formula  symmetry  system  method  remark  result  measured
(101̄0)-oriented cinnabar-type CdTe surface  -  13.3 Å film  DFT-PBEsol  -  EA 3.32 eV  CdTe (F-43m): electron affinity 4.28 eV
MgZnSSe  P3m1  Cl substituting for S (next to 4 Zn), 1 in 12  DFT-PBE  -  unit-cell edge length a 4.067 Å; c 19.90 Å; doped-site bond distance d_avg, averaged over the 4 nearest neighbours 2.658 Å; relative variation of the volume per atom 1.619 %  -
(110)-oriented CoNiAl₂ surface  No. 123  6.0 Å film  DFT (r2SCAN)  doubtful  density of electronic states g(E) within roughly 0.2 eV on either side of the Fermi level 0.599 states/eV per atom  -
Mg₂LaTaO₆  No. 148  -  DFT-PBEsol  -  calculated maximum gap around the Fermi energy 4.301 eV; calculated gap between the highest occupied and lowest unoccupied levels 4.301 eV  -
AgAl  No. 187  neutral silver antisite on the aluminum site, 36-atom cell, Al-rich  DFT-PBE  -  energy of formation -0.34 eV  -
LiCl  -  (101̄0) thin film, about 14 Å thick  DFT-PBE  -  unit-cell edge length a 3.933 Å; unit cell dimension b 6.285 Å; average nearest-neighbor distance 2.333 Å; thickness d from the bottommost to the topmost atom 11.39 Å  -
PdNi₃GeSi  No. 11  -  DFT (LDA)  -  density of electronic states g(E) within roughly 0.4 eV on either side of the Fermi level 0.453 states/eV per atom  -
Ta2VC3  P-3m1  -  PET-OMat-S (machine-learned potential)  without LO-TO splitting  highest-frequency Γ mode without LO–TO splitting 630 1/cm  -
HfZrS4  C2/m  sheet, 1 layer  HSE06@PBE  -  ionization energy 6.91 eV  -
(0001)-oriented C40 NbSi₂ surface  No. 181  11.0 Å film  DFT-PBE  -  work function Φ 4.07 eV  NbSi2 (P6222): work function 4.2 eV
(100)-oriented WTiO₄ surface  No. 51  3.9 Å film  DFT-PBEsol  -  surface energy σ 0.72 J/m2  -
BiSbSeTe₂  No. 8  -  PET-MAD-S 1.6 (machine-learned potential)  -  Hill-averaged shear modulus GH 12.32 GPa; VRH-averaged elastic modulus E 30.61 GPa; Poisson's ratio (Hill) 0.242; longitudinal acoustic velocity (polycrystalline average) 2.342 km/s; shear sound speed (polycrystalline) 1.367 km/s; Debye temperature from elastic constants 140.0 K  -
KInBr₂  No. 164  neutral indium antisite on the potassium site, 36-atom cell, from the pure elements  DFT-PBEsol  doubtful: it includes the strain energy of another functional's geometry  energy of formation 2.37 eV  -
HfMoC₂  No. 164  sodium on the hafnium site, 1 in 9  DFT (r2SCAN)  -  density of electronic states g(E) within roughly 0.4 eV on either side of the Fermi level 0.330 states/eV per atom  -
ordered Al₀.₇₅Ga₀.₂₅Sb  No. 156  -  r²SCAN+D3(BJ)  doubtful: it includes the strain energy of another functional's geometry  formation energy -0.19 eV/atom  -
Sc₂AlRu  No. 123  -  PET-OMat-S (machine-learned potential)  -  Hill-averaged shear modulus GH 53.22 GPa; VRH-averaged elastic modulus E 136.6 GPa; Poisson's ratio (Hill) 0.283; longitudinal acoustic velocity (polycrystalline average) 5.891 km/s; shear sound speed (polycrystalline) 3.240 km/s; Debye temperature from elastic constants 411.4 K  -